Simulation summary

Pb2ZrTiO6 (P4/mmm, no. 123), on the lattice of Ba2ZrTiO6; PBEsol; calculated band gap 2.19 eV
Pb2AlBiO6 (Fm-3m, no. 225), at 8 GPa; r2SCAN; lattice constant a 7.879 Å; density 10.13 g/cm³; mean distance to the nearest neighbour 2.081 Å; shortest distance from Pb to its first shell of neighbours 2.787 Å; longest distance from Pb to its first shell of neighbours 2.787 Å; change in volume -4.419 %
Re3Mn3In2C2 (P-4m2); PET-OMat-S (machine-learned potential) (remark: not the ground state); volume 13.5 Å³/atom
cubic spinel V2AlO4; LDA; volume 9.3 Å³/atom; vs experiment: volume = 9.82 Å³/atom (diffraction)
In2Ga6Se5S3 (P3m1, no. 156), +1.6% uniaxial strain along [11-20]; HSE06@PBE; calculated band gap 1.33 eV
WMo2N3 (P63/mmc), at 2.5 GPa; r2SCAN; density of states within about 0.4 eV of the Fermi level 0.444 states/eV per atom
NaAgSe (P4/nmm); PBE (remark: doubtful: the pseudopotential, basis or grid may have caused an error; without LO-TO splitting); highest zone-center phonon frequency 155 cm-1
Sr2TiCoO6 (P4/mmm, no. 123), +4.5% uniaxial strain along [001], other dimensions held; CHGNet 0.3.0 (machine-learned potential); energy relative to the unstrained cell 11.54 meV/atom; uniaxial stress, positive in tension 6.878 GPa
GeCSi6 (Cm, no. 8), -1.2% biaxial strain in the (100) plane; rSCAN; calculated band gap 0.00 eV
α-Si3N4; PBE+D2; calculated band gap 4.67 eV; vs experiment: optical gap = 5.6 eV (powder, diffuse reflectance edge)
ordered AlAs0.5Sb0.5 (Pmn21, no. 31), -4.5% uniaxial strain along [010], other dimensions held; PBEsol; mean electron effective mass 0.32 m_e
In4PBi3 (Amm2, no. 38), +0.5% uniaxial strain along [010]; PBE; calculated band gap 0.00 eV